Simulation summary

In experiments on ZnIn2Se4 (I-42m), the band gap is 1.82 eV (film, 293 K, optical absorption). PBE gives defect stannite ZnIn2Se4 (I-42m) a theoretical smallest direct gap of 0.845 eV. PBE+D3(BJ) predicts that SiC (Cmmm) has a lattice constant a of 3.801 Å, a lattice constant b of 9.662 Å and a lattice constant c of 3.153 Å.